Mn2Sb3O6Cl (P2/c): calculated and measured properties

Volume
- calculated, r2SCAN+U+rVV10: 16.65 Å³/atom
- expt.: 16.91 Å³/atom (293 K, diffraction)